DFT results

At the EAM (force field) level, Ni2AuAg in Pmm2 shows a volume of 14 Å³ per atom.

According to PBE+D3(BJ), F₂HLi in R3̄m, #166 (ε_biax = +1% in the (0001) plane) has a calculated band gap of 8.1 eV.

According to PBE0, mercury difluoride in P4₂/mnm, #136 has a calculated smallest direct gap of 3.818 eV.

At the DFT-PBEsol level, antiperovskite CInSc₃ in Pm3̄m, #221 shows a density of 4.771 g/cm³, a mean distance to the nearest neighbour of 2.436 Å, a lattice constant a of 4.499 Å and a mean distance from the In site to its 12 nearest neighbours of 3.181 Å. As measured, CInSc3 (Pm-3m) has a = 4.54 Å (powder).

At the DFT (LDA) level, manganous oxide in P4₂/mmc, #131 (remark: not the ground state) shows a density of states within about 0.2 eV of the Fermi level of 0.575 states/eV per atom, a mean Fermi velocity of 2.852 10⁵ m/s, a spin polarisation near the Fermi level of -0.73 % and a largest spin moment on one atom of 3.389 μB. Experimentally, MnO (Fm-3m) has an ordered moment of 5 μB (for Mn, neutron diffraction).

At the DFT (LDA) level, BaO₆SSn in F4̄3m, #216 shows a bulk modulus of 152 GPa.

According to DFT-r2SCAN, AlN₃Sc₂ in Immm, #71 has a hole mass (harmonic mean over directions) of 0.402 m_e.

According to MACE-MPA-0 (machine-learned potential), CSi₄Sn in P3m1, #156 (ε_biax = +1.6% in the (0001) plane, all other strains zero) (remark: doubtful: it relaxed to a cell whose proportions differ from the given one's by over 8%) has an energy relative to the unstrained cell of 3.211 meV/atom and a mean in-plane stress, positive in tension of 1.704 GPa.